Ca2SnSe3 in P-3m1
functional: HSE06 hybrid DFT
theoretical smallest direct gap: 1.877 eV
hole mass (harmonic mean over directions): 0.394 m_e

Sc₄PSb₃ in Cmmm
functional: DFT-LDA
formation energy: -1.1 eV/atom

HfTi₂NbN₄ in P3m1
functional: GGA-PBEsol
phonon-limited resistivity at 300 K: 39 μΩ cm

Ag₂HgPbTe₄ in I4̄2m
functional: GGA-PBEsol
volume: 34 Å³/atom

Y₃TaS₇ in Cmcm
functional: GGA-PBEsol
bulk modulus: 83 GPa

Mg₄NiRh in P2/m
functional: r2SCAN meta-GGA
volume: 17 Å³/atom

YVO4 in I41/amd, at 3 GPa
functional: r2SCAN meta-GGA
lowest optical phonon at the zone centre (negative if imaginary): 71.14 cm⁻¹
mean lattice thermal conductivity at 300 K: 9.344 W/(m K)
lattice thermal conductivity across the c axis at 300 K: 8.534 W/(m K)
lattice thermal conductivity along the c axis at 300 K: 10.96 W/(m K)
mean lattice thermal conductivity at 300 K with a single isotope of each element: 9.353 W/(m K)
measured: YVO4 (I41/amd): thermal conductivity = 9.5 W/(m K) (single crystal, along c, undoped, approximate literature average); YVO4 (I41/amd) at ambient pressure: thermal conductivity = 12.1 W/(m K) (along c, 295 K, quasi-one-dimensional flash method), thermal conductivity = 8.9 W/(m K) (in the basal plane, 295 K, quasi-one-dimensional flash method)

Cr3Si-type Ta₃Pt
functional: GGA-PBEsol
shear modulus (Hill average): 104.3 GPa
Young's modulus (Hill average): 273.7 GPa
elastic constant C11: 464.3 GPa
elastic constant C12: 131.9 GPa
elastic constant C44: 75.64 GPa
Poisson's ratio (Hill average): 0.312

CuO in Fm-3m
functional: vdW-DF-C09
volume: 9 Å³/atom
measured: CuO (C2/c): volume = 10.13 Å³/atom (diffraction)

WSi₂C₃ in P6₃mc
functional: MS-PBEl
volume: 11 Å³/atom

NbRhCu₄ in F4̄3m, at 3 gigapascals
functional: r2SCAN meta-GGA
density of states within about 0.2 eV of the Fermi level: 0.290 states/eV per atom

La₂S₃ in R3̄
functional: r2SCAN meta-GGA
lowest optical phonon at the zone centre (negative if imaginary): 70.11 cm⁻¹
mean electronic relative permittivity: 5.009
long-wavelength refractive index (mean over directions): 2.238
birefringence (extraordinary less ordinary index): -0.148
measured: La2S3 (phase not stated): refractive index = 2.85 (at 589 nm, only one index listed); La2S3 (γ, Th3P4-defect structure, I-43d): electronic permittivity = 7

ZrTiGe₂ in P2/m
functional: GGA-PBEsol
density of states within about 0.2 eV of the Fermi level: 0.474 states/eV per atom
mean Fermi velocity: 3.395 10⁵ m/s
Drude plasma energy (mean over directions): 3.927 eV
resistivity times mean free path, ρλ (mean over directions): 15.85 10⁻¹⁶ Ω m²

CrPdNi₄ in F4̄3m
functional: GGA-PBEsol
remark: not the ground state
lowest optical phonon at the zone centre (negative if imaginary): 74.89 cm⁻¹

MgHg₂Se₂Te in Imm2
functional: GGA-PBEsol
remark: without LO-TO splitting
highest zone-center phonon frequency: 276 cm-1

CsScTe₂ in P6₃/mmc
functional: HSEsol
mean electron effective mass: 0.49 m_e

Ba₃HfZrTiO₉ in P3m1, (0001) plane strained biaxially by +2%
functional: GGA-PBEsol
volume: 14 Å³/atom

TbNbSi in P4/nmm
functional: HSE06 hybrid DFT
net magnetic moment: 2.3 μB/atom

NaGaAs in C2/m
functional: HSE06 hybrid DFT
lattice constant a: 9.765 Å
lattice constant b: 4.010 Å
lattice constant c: 7.281 Å
density: 3.962 g/cm³
mean distance to the nearest neighbour: 2.661 Å
β of the conventional cell: 99.69 °

EuZnSi in P6₃/mmc
functional: HSE06 hybrid DFT
formation energy: -0.5 eV/atom

BaSrPd₂Ge₆ in Amm2
functional: GGA-PBEsol
mean distance from Sr to its 17 nearest neighbours: 3.422 Å

Ti₃C₂Ga MAX phase
functional: r2SCAN meta-GGA
resistivity from phonons at 300 K (in the basal plane): 13.53 μΩ cm
resistivity from phonons at 300 K (along c): 73.96 μΩ cm
electron-phonon coupling constant λ: 0.227
electrons' mean free path at 300 K: 10.40 nm

Ru2CuPtO8 in Immm
functional: PET-OMat-S (machine-learned potential)
bulk modulus: 202 GPa

Nb₄VCrC₂N₄ in Cm
functional: r2SCAN meta-GGA
lattice constant a: 5.844 Å
lattice constant b: 5.587 Å
lattice constant c: 7.666 Å
density: 7.496 g/cm³
mean distance to the nearest neighbour: 2.156 Å
β of the conventional cell: 101.0 °